First-principles data

[DFT-r2SCAN] F10Hg2MnV in P21/c, no. 14: largest local magnetic moment (spin contribution) = 3.830 Bohr magnetons
[GW (G0W0@PBE)] monoclinic HfO2 in P21/c: computed minimum direct energy gap = 5.736 eV [measured: smallest direct gap 5.61 eV (monoclinic, powder, 300 K, diffuse reflectance)]
[PET-MAD-S 1.6 (machine-learned potential)] MgO in R-3m, no. 166, (0001) biaxial strain, ε = +0.5%: strain energy per atom = 0.601 meV/atom, average in-plane stress (tensile positive) = 2.025 GPa
[DFT-PBEsol] stranskiite (As2CuO8Zn2), (010) biaxial strain, ε = +1.5%: total magnetic moment per atom = 0.08 μB/atom
[DFT-PBEsol] orthorhombic InLiSe2: computed electronic band gap = 1.65 eV [measured: band gap 2.83 eV (298 K)]
[DFT (LDA)] AlAs8Ga6In in I-42m, no. 121, ε = +1% along [100], all other strain components zero: computed electronic band gap = 0.44 eV
[PW91] AlO6RuSb2 in C2/m, no. 12: formation energy per atom = -1.34 eV per atom
[rev-vdW-DF2] PAsO4 in Pnma, -1% biaxial strain in the (100) plane: volume = 12.4 Å³/atom [measured: unstrained PAsO4 (Pnma): volume 12.71 Å³/atom (diffraction)]
[GFN1-xTB (tight binding)] 4H-SiC in P63mc, +1% biaxial strain in the (0001) plane: strain energy per atom = 3.408 meV/atom, average in-plane stress (tensile positive) = 4.750 GPa
[DFT-PBE] O4TaTl in Cmc21, no. 36, (001) biaxial strain, ε = -1.6%: strain energy per atom = 5.980 meV/atom, average in-plane stress (tensile positive) = -4.002 GPa
[MACE-MPA-0 (machine-learned potential)] CoCu in Cmmm: volume = 11.6 Å³/atom
[HSE03] ordered Ge0.875Sn0.125 in P3m1, no. 156, (0001) biaxial strain, ε_∥ = +3%, ε_⊥ = 0 (remark: doubtful: the step to a band edge, which was taken from another method's bands, may not hold here): computed electronic band gap = 0.00 eV [measured: Ge0.875Sn0.125 (alloy, Fd-3m): band gap 0.46 eV (film, 295 K, photoluminescence peak)]
[DFT-PBE] Br2Mn in C2/m, no. 12, +3% [010]/[001] shear strain: largest local magnetic moment (spin contribution) = 4.287 Bohr magnetons [measured: unstrained Br2Mn (trigonal, P-3m1): ordered moment 5 μB (for Mn, 1.35 K)]
[GFN1-xTB (tight binding)] CuAu-ordered InGaP2 in P-4m2 (remark: without LO-TO splitting): highest phonon wavenumber at q = 0 (without LO–TO splitting) = 334 cm^-1 [measured: InGaP2 (alloy, F-43m): highest zone-centre phonon 372 cm⁻¹ (infrared transmission)]
[DFT-PBE] KLaO6Ti2 in Fm-3m, no. 225 (remark: without LO-TO splitting): highest phonon wavenumber at q = 0 (without LO–TO splitting) = 804 cm^-1
[GFN1-xTB (tight binding)] ordered Ge0.5Si2.5N4 in I-4, no. 82, (110) biaxial strain, ε = +1%: computed minimum direct energy gap = 3.671 eV
[DFT-PBE] Ba3O9Ti2Zr in Amm2, no. 38, (100) biaxial strain, ε = +1%: largest Ba–ligand distance in the first coordination shell = 3.238 angstrom, strain perpendicular to the (100) plane = -0.660 %
[DFT-PBEsol] ordered AlP0.5Sb0.5 in P3m1, no. 156, uniaxial strain ε = -1% along [11-20]: volume = 24.4 Å³/atom
[DFT-PBE] Al2HfO6Sr in Imm2, no. 44, (001) biaxial strain, ε = +1.6%: a-axis lattice constant = 5.463 angstrom, b = 7.629 angstrom, c lattice constant = 5.205 angstrom, theoretical density = 6.370 g cm⁻³, mean distance to the closest neighbouring atom = 1.977 angstrom, minimum distance from Sr to its nearest neighbors = 2.321 angstrom
[DFT-PBEsol] C2SiTa in P3m1, no. 156: elastic constant C33 = 410.5 GPa, elastic constant C44 = 47.03 GPa, ν_VRH = 0.321, polycrystalline longitudinal elastic wave velocity v_l = 6.420 km s⁻¹, transverse sound velocity v_t of the polycrystalline aggregate = 3.298 km s⁻¹, Debye characteristic temperature from elastic data = 479.1 K
[DFT-HSE06] MgO8Sn6Zn, nanosheet, in-plane ε_xx = ε_yy = +1%: computed minimum direct energy gap = 3.649 eV
[PBE+D3(BJ)] In3GaO6 in R32 (remark: doubtful: it includes the strain energy of another functional's geometry): energy per atom referenced to the R3 atomic arrangement = 1.106 meV/atom
[DFT-PBEsol] Co3Cu3Sn2 in R-3m, no. 166: average DOS within approximately ±0.2 eV of the Fermi level = 1.074 states/eV per atom, spin polarization P close to the Fermi level = -62.03 %, largest local magnetic moment (spin contribution) = 1.624 Bohr magnetons
[DFT-PBE] VSiC2 in P3m1: volume = 11.1 Å³/atom